First-principles data

DFT (r2SCAN) predicts that Th3Pd12Hg (space group P4/mmm) has an atomic volume of 17.9 Å³/atom.

hybrid DFT (HSE06) gives AlGaO3 (space group Pna21) an atomic volume of 9.6 Å³/atom.

r²SCAN0 predicts that Hf7ZrSn8F48 (space group Fm-3m) has an atomic volume of 21.3 Å³/atom.

r²SCANh gives Mg16SbS15 (space group Fmm2) an atomic volume of 23.2 Å³/atom.

hybrid DFT (HSE06) gives lutetium pyrosilicate (space group C2/m) an atomic volume of 12.6 Å³/atom. Experiment gives Lu2Si2O7 (C2/m) a volume of 12.51 Å³/atom (293 K, diffraction).

DFT (r2SCAN) predicts that Pt6ZrHo (space group Fm-3m) has an atomic volume of 16.6 Å³/atom.

DFT (r2SCAN) predicts that Cu2Ni5Nb (space group I4/mmm) has an atomic volume of 11.5 Å³/atom.

DFT (r2SCAN) gives Al16Co8B (space group R3m) (without spin polarization) an atomic volume of 12.8 Å³/atom.

DFT (r2SCAN) predicts that Co6Y12Li (space group Im-3) has an atomic volume of 24.6 Å³/atom.

DFT (r2SCAN) predicts that SnDy4Te3 (space group I4/mmm) has an atomic volume of 29.3 Å³/atom.

DFT (r2SCAN) gives CoHf36Si17C18 (space group Amm2) an atomic volume of 15.5 Å³/atom.

DFT (PBEsol) predicts that CrCaF4 (space group I4/mcm) has an atomic volume of 12.8 Å³/atom.

r²SCAN+rVV10 gives BiPd6Zr (space group P4/mmm) an atomic volume of 16.4 Å³/atom.

DFT (r2SCAN) gives TiErSi (space group P4/nmm) an atomic volume of 20.1 Å³/atom.

DFT (r2SCAN) predicts that TiSc3N4 (space group Cmmm) has an atomic volume of 10.8 Å³/atom.

DFT (r2SCAN) predicts that IrMgY (space group Pnma) has an atomic volume of 20.4 Å³/atom.